{"formula": "LaNb2Ge2", "sg": "I4/mmm", "xc": "DFT-PBEsol", "upshift of the highest-wavenumber Raman line at 1% compressive linear strain [cm⁻¹]": 11.9}
{"formula": "CrLaTeO₆", "sg": "#163", "xc": "DFT (r2SCAN)", "remark": "without scattering by spins", "r2SCAN-BTE κl ∥ a at 300 K [W m⁻¹ K⁻¹]": 8.53, "κL along b at 300 K (r2SCAN, phonon BTE) [W m⁻¹ K⁻¹]": 8.53, "phonon thermal conductivity along the c axis at 300 K from r2SCAN Boltzmann transport calculations [W m⁻¹ K⁻¹]": 6.16, "isotope-pure κph at T = 300 K, averaged over directions (BTE, r2SCAN) [W m⁻¹ K⁻¹]": 7.79, "largest principal value of the r2SCAN BTE lattice thermal conductivity tensor at 300 K [W m⁻¹ K⁻¹]": 8.53}
{"formula": "mercuric sulfate", "sg": "#31", "xc": "hybrid DFT (HSE06)", "calculated bandgap energy [eV]": 3.23, "experiment": "band gap = 4.13 eV (298 K, UV-Vis-NIR transmittance)"}
{"formula": "SnCdAg₂SeS₃", "sg": "#8", "xc": "HSE06+D3", "mean atomic volume [Å3/atom]": 24.4}
{"formula": "FeBaTeO₆", "sg": "#5", "xc": "DFT (r2SCAN)", "mass density [g cm⁻³]": 5.18, "E_hull (compound itself excluded from the hull) [meV per atom]": -19, "E_coh [eV atom⁻¹]": 4.68}
{"formula": "Cu₃YO₄", "sg": "#223", "xc": "DFT (r2SCAN)", "α_sol (flat surface) [%]": 72, "luminous transmittance in daylight (10 nm film) [%]": 78, "quasi-static Q_LSPR (−ε1/ε2) at 633 nm": 0.00, "reflectivity R(λ = 633 nm) [%]": 11, "red-green coordinate a* minus yellow-blue coordinate b*": 3.9}
{"formula": "IrBiSe", "sg": "#198", "case": "temperature: 300", "xc": "Boltzmann equation in PET-MAD, on a structure that the potential relaxed and DFT didn't", "Tr(κL)/3 at 300 K (BTE, ML interatomic potential) [W m⁻¹ K⁻¹]": 14.22, "lattice thermal conductivity along the most conductive direction at 300 K from the Boltzmann transport equation with a machine-learned potential [W m⁻¹ K⁻¹]": 14.22, "MLIP-BTE phonon thermal conductivity at 300 K, minimised over all directions [W m⁻¹ K⁻¹]": 14.22, "κL anisotropy (max/min) at 300 K from the phonon BTE with an ML potential": 1.00, "κL,avg (300 K, isotopically pure, BTE, MLIP) [W m⁻¹ K⁻¹]": 14.32, "phonon ⟨Γ/ω⟩ at 300 K (MLIP, BTE) [%]": 0.29}
{"formula": "Ag2ReCl6", "sg": "R-3", "case": "(0001) surface", "xc": "r²SCAN+rVV10", "surface energy per unit area [J m-2]": 0.16}
{"formula": "HgCs₂SbBr₆", "sg": "#225", "case": "(221) slab", "xc": "r²SCAN+rVV10", "surface energy per unit area [J m-2]": 0.17}
{"formula": "LaCeN2", "sg": "R-3m", "xc": "DFT (r2SCAN)", "mean atomic volume [Å3/atom]": 17.3}
{"formula": "LaBiO3", "sg": "R3c", "xc": "r²SCANh", "static εr": 20.0}
{"formula": "Co₇Fe₃", "sg": "#123", "xc": "r²SCAN+rVV10", "maximum local magnetic moment [μB]": 3.05, "saturation magnetisation μ_0M_s [T]": 2.28, "unsigned degree of spin polarisation at EF [%]": 51, "magnetic energy difference ΔE = E_other − EFM (lowest-energy other order) [meV per magnetic atom]": 124, "experiment": "Co7Fe3 (Im-3m): saturation magnetisation = 1.933 T (298 K)"}